Computed values

compound & space group & system & method & volume [Å³/atom] & expt. \\
\hline
NiFe & Pmmn, No. 59 & (001) biaxial strain, ε = +2% & PBEsol & 11 & unstrained NiFe (P4/mmm): volume = 11.49 Å³/atom (diffraction) \\